compound; space group; case; experiment; method; remark; result
ordered CuHg0.5Zn0.5 (110) surface; Pmmm; thickness t = 8.6 Å; -; PBEsol; -; "average nearest-neighbor distance 2.572 Å; slab thickness between the outermost nuclei 6.914 Å; minimum nearest-neighbour distance 2.513 Å"
RuCo6; C2/m; Al substituting for Co (next to 10 Co and 2 Ru), 8.33% Al; -; PBEsol; -; "lattice parameter a 7.872 Å; b-axis length 3.529 Å; c-axis length 5.574 Å; mean dopant–neighbour distance over the 12 closest atoms 2.527 Å; volume change per atom 1.709 %"
InSbSeTe2; R3m; 2D form, 1 monolayer; -; PBE+D3(BJ); doubtful; IP 4.76 eV
ordered Ga0.5Al1.5O3; R3; lead-on-gallium substitution (Pb_Ga), 1-in-4 replacement; Ga0.5Al1.5O3 (alloy, R-3c): band gap 7.88 eV (film, XPS energy-loss onset); r²SCAN; -; "computed largest gap near E_F 2.422 eV; computed HOMO-LUMO gap 0.391 eV"